Task: estimate the optB88-vdW result for CrNi4 in I4/m.
Answer: theoretical band gap 0.00 eV

Q: What does rev-vdW-DF2 give for Ge₃Si₅ in P4̄m2 (+2.4% isotropic strain within the (110) plane)?
A: The theoretical band gap is 0.18 eV.

Task: estimate the HSE result for YbHgSn in P6₃mc.
Answer: theoretical band gap 0.00 eV

Task: estimate the LDA result for SbS2 in C2/m.
Answer: theoretical band gap 1.00 eV

Task: estimate the r²SCAN result for KHBrI in Pm.
Answer: theoretical band gap 4.43 eV

Q: What does HSE give for BaSrSb in P4/nmm?
A: The theoretical band gap is 0.00 eV.

Task: estimate the HSE result for CaMgS₂ in P4/mmm (+3.6% isotropic strain within the (001) plane).
Answer: theoretical band gap 2.96 eV

Task: estimate the HSE result for Heusler ScPd2In in Fm-3m (on the lattice of TiPd2In).
Answer: theoretical band gap 0.00 eV

Q: What does HSEsol give for Mg₂HgZn₂O₅ in R3m?
A: The theoretical band gap is 1.11 eV.

Q: What does r²SCAN give for InGeS in P4/nmm (cell parameters taken from YGeS)?
A: The theoretical band gap is 0.00 eV.

Task: estimate the GGA-PBEsol result for BaCu₂HfSe₄ in I222.
Answer: theoretical band gap 1.05 eV

Task: estimate the HSE result for Mg2Cd4S3Se3 in Cm (on the lattice of Mg2Pb4S3Se3).
Answer: theoretical band gap 1.35 eV

Task: estimate the r²SCAN result for Hf₃Ge₃N₈ in R3̄m (-3% isotropic strain within the (112̄0) plane).
Answer: theoretical band gap 1.68 eV

Task: estimate the r²SCAN result for CaBiS₂Cl in C2/m.
Answer: theoretical band gap 2.36 eV

Task: estimate the HSE result for Cs₂H₂FCl₃ in Fmm2 (-2.4% uniaxial strain parallel to [100]).
Answer: theoretical band gap 6.22 eV

Q: What does r2SCAN50 give for Mg₃Ge₂CN₆ in C2/m?
A: The theoretical band gap is 5.45 eV.

Q: What does HSE give for NiAg2Si in I4/mmm?
A: The theoretical band gap is 0.00 eV.

Q: What does HSE06+D3 give for barium iodide (BaI₂) in I4/mmm?
A: The theoretical band gap is 4.49 eV.

Task: estimate the HSE result for chalcopyrite copper indium telluride (-0.5% isotropic strain within the (110) plane).
Answer: theoretical band gap 1.03 eV
Measurements on unstrained CuInTe2 (I-42d) find a band gap of 0.95 eV.

Q: What does DD-RSH-CAM+SOC give for Sn₂Ge₂S₂TeSe in Pm?
A: The theoretical band gap is 1.08 eV.

Task: estimate the HSE result for KRbRuO₂Cl₄ in I4̄m2.
Answer: theoretical band gap 3.17 eV

Task: estimate the HISS+SOC result for Ca₂NI in P6₃/mmc (under 0.5 GPa pressure).
Answer: theoretical band gap 3.70 eV

Q: What does r²SCAN give for MgHgS₂ in Pmc2₁?
A: The theoretical band gap is 1.63 eV.

Task: estimate the HISS result for Mg₄Mn₄Si₃Ge in I4mm (+1% uniaxial strain parallel to [110]) (remark: not the ground state).
Answer: theoretical band gap 0.00 eV